DFT results

rev-vdW-DF2 predicts that GaMnZr2Hf3Sb2 (space group No. 38) (remark: doubtful: it includes the strain energy of another functional's geometry) has an E_f of -0.35 eV per atom.
SevenNet-l3i5 (machine-learned potential) predicts that FeAsTe (space group No. 14) has an E_f of -0.25 eV per atom.
r2SCAN+rVV10 predicts that VP4 (space group C2/m) (remark: doubtful: it includes the strain energy of another functional's geometry) has an E_f of -0.40 eV per atom.
PBEsol gives full-Heusler SnNi2Hf an E_f of -0.53 eV per atom.
RPA@r2SCAN gives V5SeS3 (space group Cm) an E_f of -0.98 eV per atom.
OFR2 predicts that Zn3Hg2Se3STe (space group No. 6) (remark: doubtful: it includes the strain energy of another functional's geometry) has an E_f of -0.46 eV per atom.
PET-OMat-S (machine-learned potential) gives Sc4TeSe (space group No. 63) an E_f of -0.84 eV per atom.
PET-OMAD-S (machine-learned potential) predicts that Ti3Ta5Si8 (space group No. 8) has an E_f of -0.67 eV per atom.
HSE06 predicts that AgMnZrS4 (space group Imma) (remark: not the ground state; doubtful: it includes the strain energy of another functional's geometry) has an E_f of -1.03 eV per atom.
r²SCAN gives Au2RbCsS4 (space group No. 83) an E_f of -0.72 eV per atom.
OFR2 predicts that RuHfSi (space group No. 62) (remark: doubtful: it includes the strain energy of another functional's geometry) has an E_f of -0.91 eV per atom.
r²SCAN predicts that InCu3 (space group No. 194) has an E_f of -0.01 eV per atom.
MACE-MPA-0 (machine-learned potential) gives Al5AgNiRhCo2 (space group No. 38) an E_f of -0.56 eV per atom.
When CuSbS2 (Pnma) is measured, the formation enthalpy is -126.9 kJ/mol (powder, 298 K, EMF with a Cu+ solid electrolyte). LAK gives chalcostibite copper antimony disulphide (space group No. 62) (remark: doubtful: it includes the strain energy of another functional's geometry) an E_f of -0.36 eV per atom.
rSCAN gives InAu3Sb2 (space group No. 63) (remark: doubtful: it includes the strain energy of another functional's geometry) an E_f of -0.09 eV per atom.
r2SCAN+D3(BJ)-ATM+SOC predicts that Hf2TiMoN2 (space group Amm2) has an E_f of -1.18 eV per atom.